Calculated properties

1. BaCaMg (space group Imma): PET-MAD-S 1.6 (machine-learned potential) (remark: without LO-TO splitting) maximum zone-center phonon frequency (no LO-TO splitting) 197 cm^-1
2. BiRhS (space group P2<sub>1</sub>3): PET-OMat-S+D3(BJ) (machine-learned potential) largest normal-mode wavenumber at the simulation cell's Brillouin-zone center 310.9 cm^-1
3. GaLaNi<sub>2</sub> (space group R-3m): PBEsol lowest zone-center optical phonon frequency (negative if imaginary) 83.08 cm^-1
4. BrF<sub>6</sub>Rb (space group R-3m), under biaxial strain of +3% in the (10-10) plane, other dimensions fixed: PET-OMat-S (machine-learned potential) (remark: without LO-TO splitting) maximum zone-center phonon frequency (no LO-TO splitting) 532 cm^-1 [observed: unstrained BrF6Rb (R-3): highest zone-centre phonon 564 cm⁻¹ (powder, Raman spectroscopy at room temperature)]